First-principles data

When CaMnSiO5 [C2/c] is calculated with B3LYP, the formation energy is -2.7 eV per atom.
When BiBO3 [R-3c, No. 167] is calculated with r2SCAN, the volume is 13 Å³ per atom. As measured, BiBO3 (P21/c) has a volume of 13.07 Å³/atom (diffraction).
We ran r2SCAN on Mn2GaC (manganese gallium carbide) [R-3m, No. 166] and found that its net magnetic moment is 0.0 μB per atom.
We ran r2SCAN on the (0 0 1) face of Hf6Zr8Pd7 intermetallic [I4/mmm, No. 139] (slab: large) and found that its adsorption energy of H by r2SCAN is -0.26 eV.
We ran derived from HSE06, and from the study of self-trapping (r2SCAN, with the carrier's self-interaction removed), with any spin-orbit correction on NaSrPaZrO6 [R3, No. 146] and found that its calculated band gap, with any spin-orbit shift, less the depth of the self-trapped electron's level is 3.18 eV.
We ran r2SCANh on GdHf16Ta(CN2)9N18 [P3m1] (remark: the magnetic order is undecided) and found that its largest atomic moment is 6.86 μB and its magnetisation is 0.11 T.
We ran HSE06 on Ca4BiO6 (calcium bismuth oxide) [R3, No. 146] and found that its calculated band gap is 1.7 eV.
We ran r2SCAN on HoCuO2 (holmium copper oxide) [R-3m, No. 166] and found that its electronic permittivity by r2SCAN is 4.68.
We ran r2SCAN on Ni2In3 intermetallic [P-3m1, No. 164] and found that its calculated band gap is 0.0 eV.
We ran r2SCAN+U on Ni37Ir2O40 [P-1] and found that its net magnetic moment is 0.0 μB per atom.
We ran HSE06 on LiCuSiS3 [Cc] and found that its calculated band gap is 3.1 eV.
We ran r2SCAN+rVV10 on In4SbAs3 [P-43m, No. 215] and found that its density is 5.63 g/cm³, its energy above competing phases is 18 meV/atom and its cohesive energy is 3.12 eV/atom.